{"formula": "wurtzite magnesium telluride", "sg": "P6₃mc, #186", "case": "under biaxial strain of -1.5% in the (0001) plane", "xc": "GW (G₀W₀@PBE)", "calculated band gap [eV]": 3.57, "lab value": "unstrained MgTe (β, wurtzite, P63mc): band gap = 3.49 eV (direct)"}
{"formula": "TiTaO4", "sg": "P-4m2", "xc": "GGA-PBE", "volume [Å³/atom]": 10.5}
{"formula": "SnSi₃", "sg": "Fmm2, #42", "xc": "GGA-PBE", "density [g/cm³]": 3.339, "mean distance to the nearest neighbour [Å]": 2.435, "lattice constant a [Å]": 4.052, "lattice constant b [Å]": 9.712, "lattice constant c [Å]": 10.26, "mean distance from the Sn site to its 4 nearest neighbours [Å]": 2.610}
{"formula": "ZrN (zirconium nitride)", "sg": "P6₃/mmc, #194", "case": "uniaxial [11̄00] strain of -1%", "xc": "GGA-PBE", "density of states within about 0.2 eV of the Fermi level [states/eV per atom]": 0.278, "energy relative to the unstrained cell [meV/atom]": 1.685, "uniaxial stress, positive in tension [GPa]": -4.216}
{"formula": "cubic double perovskite BYNO", "xc": "r²SCAN", "remark": "without LO-TO splitting", "highest zone-center phonon [cm-1]": 808, "lab value": "highest zone-centre phonon = 806 cm⁻¹ (powder, Raman)"}
{"formula": "PbBi₆Te₁₀", "sg": "R3̄m, #166", "case": "-2.25% biaxial strain in (0001), no Poisson relaxation", "xc": "GFN1-xTB (tight binding)", "energy relative to the unstrained cell [meV/atom]": 14.04, "mean in-plane stress, positive in tension [GPa]": -3.608}
{"formula": "Mo₄O₅", "sg": "I4/m, #87", "xc": "r²SCAN+rVV10", "remark": "doubtful: it includes the strain energy of another functional's geometry", "formation energy [eV/atom]": -1.19}
{"formula": "In₂Si₂O₇ (indium disilicate)", "sg": "C2/m, #12", "case": "uniaxial [100] strain of +1.2%", "xc": "PET-OMat-S (machine-learned potential)", "energy relative to the unstrained cell [meV/atom]": 0.999, "uniaxial stress, positive in tension [GPa]": 2.143}
{"formula": "In2AsPO8", "sg": "C2", "xc": "PBE0@PBE", "calculated smallest direct gap [eV]": 4.825}
{"formula": "Sn₂Ge₂SeSTe₂", "sg": "Pm, #6", "xc": "r²SCAN+rVV10", "volume [Å³/atom]": 27.5}
{"formula": "RuNi", "sg": "P4/mmm, #123", "case": "same cell size and shape as RuIr", "xc": "GGA-PBE", "density of states within about 0.2 eV of the Fermi level [states/eV per atom]": 1.696, "mean Fermi velocity [10⁵ m/s]": 3.160, "largest spin moment on one atom [μB]": 0.000}
{"formula": "15R-silicon carbide", "case": "under biaxial strain of +1% in the (0001) plane", "xc": "r²SCAN", "electron effective mass [m_e]": 0.35, "lab value": "unstrained SiC (15R, R3m): electron mass = 1 m_e"}
{"formula": "Hf2N", "sg": "P42/mnm", "xc": "r²SCAN", "density of states within about 0.2 eV of the Fermi level [states/eV per atom]": 0.402}
{"formula": "NaLaPb₂O₆", "sg": "I4̄2m, #121", "xc": "HSE06@PBE", "calculated smallest direct gap [eV]": 0.812}
{"formula": "Sn₂GeTe₃", "sg": "P3̄m1, #164", "case": "under biaxial strain of -2% in the (0001) plane", "xc": "MS2", "remark": "doubtful", "energy relative to the unstrained cell [meV/atom]": 5.683}
{"formula": "WMo₃S₆Te₂", "sg": "Imm2, #44", "xc": "r²SCAN+D3(BJ)", "lattice constant a [Å]": 3.250, "lattice constant b [Å]": 26.40, "lattice constant c [Å]": 5.597, "density [g/cm³]": 6.358, "mean distance to the nearest neighbour [Å]": 2.452, "shortest distance from Te to its first shell of neighbours [Å]": 2.697}
{"formula": "HgZnSeTe", "sg": "Pmm2", "xc": "GGA-PBE", "volume [Å³/atom]": 29.9}
{"formula": "Al₄P₃As", "sg": "Pm, #6", "xc": "GW (G₀W₀@PBEsol)", "calculated smallest direct gap [eV]": 2.521}
{"formula": "LiAlPBr", "sg": "R3m, #160", "xc": "PBEsol+SOC", "density of states within about 0.2 eV of the Fermi level [states/eV per atom]": 0.288, "mean Fermi velocity [10⁵ m/s]": 2.429}
{"formula": "YInAl₂O₆", "sg": "R32, #155", "case": "under biaxial strain of -3% in the (0001) plane", "xc": "GGA-PBE", "lattice constant a [Å]": 5.110, "lattice constant c [Å]": 13.10, "density [g/cm³]": 5.948, "mean distance to the nearest neighbour [Å]": 1.928, "shortest distance from In to its first shell of neighbours [Å]": 2.085, "longest distance from In to its first shell of neighbours [Å]": 2.085}
{"formula": "Sn₂ScTaO₆", "sg": "Fm3̄m, #225", "case": "at 10 gigapascals", "xc": "LAK", "hole mass (harmonic mean over directions) [m_e]": 0.425}
{"formula": "InAl2As3", "sg": "C222", "case": "+1.6% uniaxial strain along [010]", "xc": "HSE06@PBE", "calculated smallest direct gap [eV]": 1.745}
{"formula": "Mg3Zn2CdO6", "sg": "P31m", "xc": "PBEsol+U", "electron effective mass [m_e]": 0.24}
{"formula": "RuNi₂Ga", "sg": "Fm3̄m, #225", "xc": "GGA-PBEsol", "remark": "without LO-TO splitting", "highest zone-center phonon [cm-1]": 218}